{"formula": "Ti2Ni", "sg": "Fd-3m", "xc": "PBEsol", "density of states N(E) averaged over approximately EF ± 0.4 eV [states/eV per atom]": 1.484}
{"formula": "Sn2Ti2NbS10", "sg": "C2/m", "case": "ultrathin sheet, 1 layer thick", "xc": "r2SCAN+D3(BJ)", "mean nearest-neighbor separation [angstrom]": 2.443, "thickness between the outermost atoms [angstrom]": 2.909, "length of lattice vector a [angstrom]": 3.501, "lattice parameter b [angstrom]": 31.28}
{"formula": "Ca2H3Br", "sg": "P-3m1", "xc": "r2SCAN", "Hill-averaged shear modulus GH [GPa]": 29.26, "isotropic Young's modulus in the Voigt–Reuss–Hill (VRH) scheme [GPa]": 72.15, "second-order elastic constant C11 [GPa]": 89.23, "second-order elastic constant C12 [GPa]": 35.09, "second-order elastic constant C13 [GPa]": 17.33, "second-order elastic constant C33 [GPa]": 88.97}
{"formula": "GaMo2B", "sg": "P63/mmc", "case": "point defect V_{Mo}×, 32 atoms per supercell, pure elements as reference", "xc": "mBEEF", "remark": "doubtful: it includes the strain energy of another functional's geometry", "defect formation enthalpy ΔHf [eV]": 2.63}
{"formula": "Heusler GaNi2V", "xc": "PET-OMat-S (machine-learned potential)", "average volume per atom [A^3/atom]": 12.1, "measured": "volume 12.23 Å³/atom (diffraction)"}
{"formula": "Al4V5 (110) surface", "sg": "I4/mmm", "case": "12.2 Å slab", "xc": "PBEsol", "work function Φ [eV]": 4.69}
{"formula": "L12 FePd3", "sg": "Pm-3m", "case": "W substituting for Fe, 1 in 8", "xc": "PBEsol+DMFT", "largest lasting magnetic moment of any d shell in the paramagnetic regime [μB]": 3.031, "max. instantaneous d moment [μB]": 3.138}
{"formula": "anti-CdI2-type dititanium monoxide", "case": "point defect F_{O}, 1 out of 9", "xc": "HISS", "density of states N(E) averaged over approximately EF ± 0.4 eV [states/eV per atom]": 0.272}
{"formula": "V2BiYO8", "sg": "I-4m2", "case": "point defect H_{O} (site 2 of 2), dopant: H, 4.17%", "xc": "PBEsol", "remark": "doubtful: differences from other cells or methods may come from unequal k-meshes, smearings or other settings", "maximum atom-resolved spin moment [μB]": 0.604}
{"formula": "Rb2GeAs2", "sg": "Ibam", "case": "neutral Rb vacancy, 30-atom cell, from the pure elements", "xc": "MACE-MPA-0 (machine-learned potential)", "defect formation enthalpy ΔHf [eV]": 1.14}
{"formula": "Cs2NaScH6", "sg": "Fm-3m", "case": "(110) surface, 6.3 Å film", "xc": "WC", "surface energy σ [J m-2]": 0.31}
{"formula": "AuAgK2Te2 (11-20) surface", "sg": "P-6m2", "case": "9.4 Å slab", "xc": "r2SCAN", "surface energy σ [J m-2]": 0.32}